Calculated properties

r²SCAN+rVV10 predicts that monoclinic La2SiBr2 in #11 has a net spin moment of 0.00 μB per atom.
DFT (r2SCAN) gives cubic inverse perovskite Ba3SnN (remark: the magnetic order is undecided) a net spin moment of 0.00 μB per atom.
When AgReO4 (I41/a) is measured, the highest zone-centre phonon is 943 cm⁻¹ (powder, Raman). r²SCAN+rVV10 gives AgReO4 in I41/a an ω_max(Γ) without LO-TO splitting of 955 cm^-1, a dominant Raman peak position (700–1400 cm⁻¹ window) of 949 cm^-1, a dS/dΩ of the strongest Raman line within 700–1400 cm⁻¹ of 3202.6 10⁻⁹ per cm and steradian, a Raman efficiency summed over all non-longitudinal modes between 700 and 1400 cm⁻¹ of 3526.1 10⁻⁹ per cm and steradian and an integrated intensity of the strongest Raman peak between 700 and 1400 cm⁻¹ relative to the whole spectrum of 56 %.
DFT (r2SCAN) gives tetragonal CaHfN2 in #129 an effective mass of electrons of 0.39 mₑ.
r²SCAN+rVV10 gives AuSbO3 in C2/m a calculated density of 8.02 g/cm3, an energy relative to the most stable decomposition products of 76 meV atom⁻¹, a cohesive energy per atom of 4.03 eV atom⁻¹ and a DOS at the Fermi level of 0.03 per eV per atom.
Boltzmann equation in PET-MAD, on a structure that the potential relaxed and DFT didn't gives AgLaOI2 in P4/nmm (temperature: 300) a thermal-conductivity-weighted median phonon mean free path at 300 K from the BTE with a machine-learning interatomic potential of 7.5 nm.
r²SCAN, for the best-conducting or the mean polarisation predicts that monoclinic WOBr2 in #12 has a photon energy for an interband contribution of 1 to the imaginary permittivity (light polarized along the best-conducting direction or polarization-averaged) of 3.10 eV and a lowest plasmon energy (best-conducting or mean polarization) of 2.44 eV.
DFT (r2SCAN) gives Ca2HfTiO6 in P21/c a calculated density of 5.61 g/cm3, an energy relative to the most stable decomposition products of 12 meV atom⁻¹ and a cohesive energy per atom of 6.76 eV atom⁻¹.
hybrid DFT (HSE06) predicts that orthorhombic calcium hydride fluoride (CaHF) in #62 has a computed energy gap of 5.74 eV.
DFT (r2SCAN) gives TaTc3 in Fm-3m a calculated density of 13.00 g/cm3 and a DOS at the Fermi level of 1.186 per eV per atom.
the learned potential PET-OMATPES, at its own relaxed structure and not DFT's predicts that rhombohedral U2Re24Be3 in #160 has a volume V after geometry optimisation with a machine-learned force field of 14.93 Å³/atom, a formation energy from a machine learning potential at its own optimized geometries of 0.018 eV atom⁻¹ and an energy relative to competing phases from a machine-learning potential at its own optimized geometries of 127 meV atom⁻¹.
DFT (r2SCAN) gives cubic BaSbO3 in #221 a calculated density of 6.70 g/cm3, an energy relative to the most stable decomposition products of 106 meV atom⁻¹, a cohesive energy per atom of 4.78 eV atom⁻¹ and a DOS at the Fermi level of 0.14 per eV per atom.